Computed values

compound, space group, theory, result, expt.
Lu2MgHfO6, "P21/c, monoclinic", r2SCANh, calculated least direct gap 6.69 eV; density 9.19 g/cm³, -
Na2LiScBi2, "P-4m2, tetragonal", r2SCAN+rVV10, density 4.89 g/cm³; energy above competing phases 41 meV/atom; cohesive energy 2.81 eV/atom, -
MgCoN, P42/mmc, r2SCAN, largest atomic moment 1.37 μB; magnetisation 0.00 T; size of the spin polarisation at Fermi level 0.0 %; lead of parallel spins over the best other order -77.6 meV per magnetic atom, -
SrLa2Sc2O7, "I4/mmm, tetragonal", r2SCAN, volume 14.2 Å³ per atom, -
CoPt2O6, P42/mnm, r2SCAN+U, shear modulus 92 GPa; Young's modulus 244 GPa, -
La2CrO6, "Fm-3m, cubic", PBE, volume 12.3 Å³ per atom, La2CrO6 (C2/c): volume = 14.26 Å³/atom (diffraction)
LiMnCrF6, "R3, rhombohedral", r2SCAN, volume 12.3 Å³ per atom, -
Sr24P13N35, "Cm, monoclinic", HSE06, net magnetic moment 0.00 μB per atom, -
Cu2Be7Te8, P-4m2, HSE06, calculated band gap 1.82 eV, -
Li3AlS3, C2, r2SCAN+rVV10, volume 17.8 Å³ per atom, -
NiZrS2, Pnma, HSE06, calculated least direct gap 0.64 eV, -
CsPbCl3, "P4/mbm, tetragonal", r2SCAN+rVV10, calculated band gap 2.55 eV, -